Computed values

Compound & Symmetry & Case & expt. & Functional & Remark & Result \\
\hline
In3Au6BiSb2 & P1 & - & - & optB88-vdW & - & DOS within ~0.4 eV of EF 0.383 states/eV per atom \\
FeMo5Ge2 & P-4m2 & - & - & PBEsol+DMFT & - & maximum dynamically screened moment of a d shell in the paramagnetic state 1.085 Bohr magnetons; instantaneous d-shell moment (maximum over sites) 2.077 Bohr magnetons; quasiparticle mass enhancement 1.681 \\
ScZrIr2 & C2/m & - & - & HISS & - & computed band gap 0.00 eV \\
Li2CaSe2 & P-3m1 & - & - & PBEsol & - & V/N 20.6 Å³ per atom \\
Ir2MnAl & P4/mmm & - & - & HSE06 & - & DOS within ~0.2 eV of EF 0.240 states/eV per atom; electron spin polarization in an energy window around EF 49.11 %; largest on-site spin moment 4.218 Bohr magnetons \\
ZrS3 (zirconium trisulfide) & P21/m & - & electron mobility 10.3 cm²/(V s) (2.3e+16 carriers per cm³, 289 K, Hall mobility, Hall effect) & PBEsol on HSE06 bands+SOC & - & 300 K electron mobility averaged over x, y and z 51.03 cm2/V·s; electron mobility μn (avg. in strained plane, T = 300 K) 72.14 cm2/V·s; electron mobility perpendicular to the strained plane at room temperature 8.796 cm2/V·s; directionally averaged hole mobility at room temperature 31.84 cm2/V·s; average μh in the strain plane at room temperature 42.46 cm2/V·s; hole drift mobility perpendicular to the plane of strain (T = 300 K) 10.60 cm2/V·s \\
HfSiO4 (hafnium silicate) & I41/amd & - & HfSiO4 (amorphous): band gap 6.0 eV & DD-PBE0 & - & computed band gap 8.23 eV \\
moganite (silica) & C2/c & +1.5% equibiaxial strain in (010), other strain components zero & unstrained SiO2 (P42/mnm): highest zone-centre phonon 966.2 cm⁻¹ (Raman) & r2SCAN+D3(BJ)-ATM & without LO-TO splitting & maximum zone-center phonon frequency (no LO-TO splitting) 1203 cm-1 \\
ordered Cd0.8Hg0.2S0.2Se0.8 & R3m & - & - & HSE06 & - & computed band gap 0.95 eV \\
Ti4AuCu & P4/mmm & - & - & OFR2 & - & DOS within ~0.2 eV of EF 0.549 states/eV per atom \\
ScBi2S4Br & C2/m & - & - & BEEF-vdW & - & V/N 26.5 Å³ per atom \\
MgYAu2Cd2 & P-3m1 & +0.5% biaxial strain in the (0001) plane & - & HSE12 & - & computed band gap 0.00 eV \\
CdHgZn2TeSe3 & Cm & - & - & r²SCAN & - & V/N 27.2 Å³ per atom \\
Zr2TiSnS6Se2 & Cm & - & - & BEEF-vdW & - & computed band gap 0.00 eV \\
TiNbAu & P4/nmm & ε_[100] = +2.4%, uniaxial & - & PBEsol & without LO-TO splitting & maximum zone-center phonon frequency (no LO-TO splitting) 246 cm-1 \\
PbTa2O6 & P4/mmm & +1.5% uniaxial strain along [001] & - & r2SCAN0 & - & computed band gap 4.24 eV \\